Computed values

According to r2SCAN meta-GGA, tetragonal Pd14Y5 (P4/m) has an atomic volume of 18 Å^3/atom. At the r²SCAN+rVV10 level, tetragonal Co4Ge4LaRb2 (I4/mmm) shows an atomic volume of 25 Å^3/atom. At the r2SCAN meta-GGA level, K3La2Cd4As3Se4 (P-3m1) shows an atomic volume of 29 Å^3/atom. According to r2SCAN meta-GGA, trigonal C2OPb2Ti4 (P-3m1) has an atomic volume of 15 Å^3/atom. According to r2SCAN meta-GGA, YZr2O5Cl (P21/c) has an atomic volume of 14 Å^3/atom. At the r2SCAN meta-GGA level, rhombohedral Ni23Y6 (R3m) shows an atomic volume of 14 Å^3/atom. At the r2SCAN meta-GGA level, monoclinic BaHf4Te12Y2 (C2/m) shows an atomic volume of 36 Å^3/atom. According to r²SCAN+rVV10, tetragonal GaMg2NaTe4 (I-42m) has an atomic volume of 33 Å^3/atom. According to r2SCAN meta-GGA, trirutile LiNbO6W has an atomic volume of 11 Å^3/atom. Measurements on LiNbO6W (P-421m) find a volume of 11.29 Å³/atom (diffraction). According to r²SCAN+rVV10, tetragonal Al2InNaSe4 (I422) has an atomic volume of 24 Å^3/atom. According to r2SCAN meta-GGA, Ga2SeS (R3m) has an atomic volume of 24 Å^3/atom. At the r²SCAN+rVV10 level, orthorhombic AlCuS2 (Pmc2_1) shows an atomic volume of 18 Å^3/atom. Experiment gives AlCuS2 (I-42d) a volume of 18.57 Å³/atom (diffraction). At the r²SCAN+U level, BaSrLaFe2O6F (P4/nmm) shows an atomic volume of 14 Å^3/atom. According to r2SCAN meta-GGA, CsAlSi2As4 (P2) has an atomic volume of 31 Å^3/atom. According to r2SCAN meta-GGA, orthorhombic FeMn5N2 (Cmmm) has an atomic volume of 12 Å^3/atom. At the HSE06 hybrid DFT level, orthorhombic AsGe2O32RhSn12 (Fmmm) shows an atomic volume of 11 Å^3/atom.